DFT results

[HSE06] ordered Ga0.8In0.2N (Immm): volume = 10.0 Å³ per atom
[r2SCAN] SrCa3Au4P4 (C2/m): volume = 21.4 Å³ per atom
[PET-MAD-S 1.6 (machine-learned potential)] zinc germanium dinitride (ZnGeN2) (R3m): volume = 11.5 Å³ per atom [measured: ZnGeN2 (Pna21): volume = 11.40 Å³/atom (diffraction)]
[LAK] ordered Ti2In0.5Al0.5 (P-6m2): volume = 18.1 Å³ per atom